## In2AlSb3 (P-3m1)
DFT (PBE) results
average volume per atom: 27.3 Å³/atom

## lithium barium hydride (No. 221)
PBE+D4 results
bulk modulus B0: 39 GPa

## iron monoboride (No. 62), uniaxial strain ε = -1.5% along [100]
DFT (PBE) results
calculated electronic band gap: 0.00 eV
expt.: unstrained FeB (Pnma): band gap 0 eV (a metal, no gap)

## Ga3Al3N4P2 (Cm), -1.2% biaxial strain in the (001) plane
DFT (PBEsol) results
average volume per atom: 13.3 Å³/atom

## MoN2Zr (No. 156)
LAK results
average DOS within approximately ±0.4 eV of the Fermi level: 0.408 states/eV per atom

## FH2La (No. 191), uniaxially strained by -3% along [11-20], zero transverse strain
DFT (r2SCAN) results
lowest optical phonon frequency at Γ (imaginary shown as negative): 49.17 cm-1
relative permittivity εr (electronic contribution, averaged over directions): 3.579

## delta-MoN (P63mc), +2.4% biaxial strain in the (0001) plane
DFT (PBEsol) results
calculated electronic band gap: 0.00 eV
expt.: unstrained MoN (P63mc): band gap 0 eV (a metal, no gap)

## MnTaZn (No. 40)
DFT (r2SCAN) results
average DOS within approximately ±0.4 eV of the Fermi level: 0.795 states/eV per atom

## ordered GaP0.5As0.5 (No. 156)
PET-OMAD-S (machine-learned potential) results
ΔHf: -0.34 eV per atom

## Li2NbO6Ta (No. 146)
optB88-vdW results
average volume per atom: 10.8 Å³/atom

## MoS2Te2W (No. 187)
PBE+D3(BJ) results
ΔHf: -0.53 eV per atom

## Hf3N8Si3 (No. 6), in the unit cell of Ge3Si3N8
rSCAN results
calculated Eg^dir: 1.988 eV

## SrRuO3 (I4/mcm), +1.5% biaxial strain in the (001) plane
DFT (PBEsol) results
out-of-plane strain normal to (001): -1.340 %

## BC8 germanium, under 4 GPa pressure
DFT (LDA) results
average volume per atom: 19.6 Å³/atom
expt.: Ge (Fd-3m) at ambient pressure: volume 22.63 Å³/atom (298 K, diffraction)

## Fe2Mn2O7 (Fdd2)
PBE+U results
average volume per atom: 13.1 Å³/atom

## CdZnO2 (P3m1)
DFT (PBE) results
ΔHf: -1.18 eV per atom

## KLaSi4 (No. 47)
DFT (r2SCAN) results
average DOS within approximately ±0.2 eV of the Fermi level: 0.399 states/eV per atom

## anatase titanium dioxide
DFT (PBEsol) results
Voigt–Reuss–Hill shear modulus: 57.65 GPa
modulus of elasticity (Hill average): 157.2 GPa
elastic constant C11: 359.7 GPa
elastic constant C12: 154.3 GPa
elastic constant C13: 149.5 GPa
expt.: TiO2 (rutile, P42/mnm): shear modulus 111 GPa, Young's modulus 293 GPa (isotropic average)

## half-Heusler GeHfPt
DFT (PBEsol) results
remark: without LO-TO splitting
highest optical phonon frequency at Γ: 182 cm-1

## GaLi2Mn3O8 (No. 166)
LAK results
magnetic moment: 0.57 μB/atom

## GeMn5NiSn (No. 38), uniaxial strain ε = -1.5% along [001]
DFT (PBEsol) results
average DOS within approximately ±0.2 eV of the Fermi level: 0.850 states/eV per atom
degree of spin polarisation around EF: 10.86 %
maximum atom-resolved spin moment: 1.930 μ_B

## Sc2O3 (R-3)
rigid-ion Morse (force field) results
bulk modulus B0: 165 GPa
expt.: Sc2O3 (Ia-3): bulk modulus 188 GPa (isothermal)

## Hf2Zr3S7Se3 (P3m1), -1.5% biaxial strain in the (0001) plane
rev-vdW-DF2 results
cell length a: 3.618 Å
unit-cell parameter c: 29.78 Å
mass density: 5.372 g/cc
⟨dNN⟩: 2.571 Å
shortest Se–neighbor distance in the first coordination shell: 2.663 Å
distance from Se to its farthest first-shell neighbor: 2.683 Å

## MoO12TeW2 (No. 47), under 1.5 GPa pressure
DFT (PBEsol) results
calculated Eg^dir: 0.304 eV

## CdZnSSe (P3m1)
DFT (PBE) results
calculated Eg^dir: 0.569 eV
expt.: Cd0.5Zn0.5S0.5Se0.5 (wurtzite, P63mc): band gap 2.43 eV (film, 300 K, optical transmission)

## ordered Ge0.875Si0.125 (No. 12), +1% biaxial (001) strain at constant perpendicular cell length
DFT (LDA) results
calculated electronic band gap: 0.25 eV

## Al4Pd (No. 68)
DFT (r2SCAN) results
remark: doubtful
average DOS within approximately ±0.2 eV of the Fermi level: 0.347 states/eV per atom

## Cu2NiSe3 (No. 187), under 3 GPa pressure
DFT (PBE) results
relative change in volume ΔV/V0: -3.861 %

## TaNbP2 (Pmm2), Pmm2 order with 38% unlike pairs
PET-OMAD-S (machine-learned potential) results
average volume per atom: 15.5 Å³/atom

## AsCl2GeK (No. 187)
PET-OMat-S (machine-learned potential) results
ΔHf: -0.84 eV per atom

## CuIn3 (No. 139)
DFT (PBEsol) results
average DOS within approximately ±0.2 eV of the Fermi level: 0.417 states/eV per atom
mean magnitude of the group velocity on the Fermi surface: 12.73 10⁵ m/s

## Ga2Ge2O5 (No. 164)
vdW-DF-cx results
remark: doubtful: it includes the strain energy of another functional's geometry
ΔHf: -1.33 eV per atom